Calculated properties

- NbTi₅O₁₂ in #12, -2.4% biaxial strain in the (001) plane: PBEsol lattice constant a 8.605 Å, lattice constant b 6.413 Å, lattice constant c 7.230 Å, density 4.711 g/cm³, mean distance to the nearest neighbour 1.929 Å, shortest distance from O to its first shell of neighbours 1.897 Å
- WMoO₆, 2D slab: PBEsol (remark: doubtful) work function 7.9 eV
- In₂GaP₃ in #44, +1.5% uniaxial strain along [100], other dimensions held: LDA mean electron mass 0.06 electron masses
- Ba2ZrTiO6 in Fm-3m, +1% biaxial strain in the (001) plane: B3LYP theoretical band gap 4.2 eV [lab value: unstrained Ba2ZrTiO6 (alloy, Pm-3m): band gap = 3.3 eV (diffuse reflectance)]
- CeNi₂As₂ in #139: PBEsol lattice constant a 4.005 Å, lattice constant c 9.998 Å, density 8.434 g/cm³, mean distance to the nearest neighbour 2.489 Å
- Sn₄S₅Se₃ in #156: PBE+D3(BJ) volume 23 Å³ per atom
- GdBi (gadolinium bismuthide) in #225, +0.8% biaxial strain in the (111) plane: r2SCAN+D4 largest spin moment on one atom 6.795 μB, energy relative to the unstrained cell 0.974 meV/atom, mean in-plane stress, positive in tension 0.698 GPa
- TiHf₂VSi₄ in #47: RPBE density of states within about 0.2 eV of the Fermi level 0.557 states/eV per atom
- LaPd₂P₂ in #139, +1.2% biaxial strain in the (001) plane: PBEsol strain normal to the (001) plane -1.264 %
- zinc-blende SiGe in #216, +0.8% biaxial strain in the (110) plane: MS2 volume 22 Å³ per atom
- MgSnN₂ (magnesium tin nitride) in #33: LDA volume 14 Å³ per atom
- GeSn₄S₅ in #139: SevenNet-l3i5 (machine-learned potential) (remark: without LO-TO splitting) top optical phonon 218 cm⁻¹
- TaNbCN in #6, +3% uniaxial strain along [100]: r2SCAN lattice constant a 5.877 Å, lattice constant b 3.238 Å, lattice constant c 5.768 Å, density 9.072 g/cm³, mean distance to the nearest neighbour 2.032 Å, shortest distance from N to its first shell of neighbours 2.017 Å
- Sc₄Os₂InAl in #47: LAK density of states within about 0.2 eV of the Fermi level 0.283 states/eV per atom
- Mg₂Zn₂STe₃ in #25: r2SCAN energy of formation -0.9 eV per atom
- Ni₂Ge₃ in #164: WC (remark: doubtful: it includes the strain energy of another functional's geometry) energy of formation -0.1 eV per atom
- Ni2Cu3 in R-3m: EAM (force field) volume 12 Å³ per atom
- rhombohedral potassium niobium oxide in #160, +1% biaxial strain in the (0001) plane: SCAN (remark: doubtful) hole mass (harmonic mean over directions) 1.659 m_e
- HfZr₃Se₈ in #164: r2SCAN+rVV10 theoretical band gap 0.6 eV
- MoVS2Te2 in P3m1: PBE+D3(BJ) net moment 0.1 μB per atom
- ZnSiO₃ (zinc metasilicate) in #12, -2.4% biaxial strain in the (010) plane: rigid-ion Morse (force field) (remark: doubtful: it relaxed to a cell whose proportions differ from the given one's by over 8%) volume 10 Å³ per atom [lab value: unstrained ZnSiO3 (C2/c): volume = 11.05 Å³/atom (diffraction)]
- Pb₄Zr₂Sb₂O₁₃ in #44, -1.2% uniaxial strain along [100]: PBEsol energy relative to the unstrained cell 1.375 meV/atom, uniaxial stress, positive in tension -2.331 GPa
- BaCaHf₂O₆ in #38, on the lattice of BaSrHf2O6: LDA mean distance to the nearest neighbour 2.133 Å, mean distance from the Ca site to its 12 nearest neighbours 2.875 Å
- W₂Mo₂S₇Te in #156, +0.75% biaxial strain in the (0001) plane: PBE+D3(BJ) (remark: doubtful: the gap is so narrow that the bands may be inverted) hole mass (harmonic mean over directions) 0.897 m_e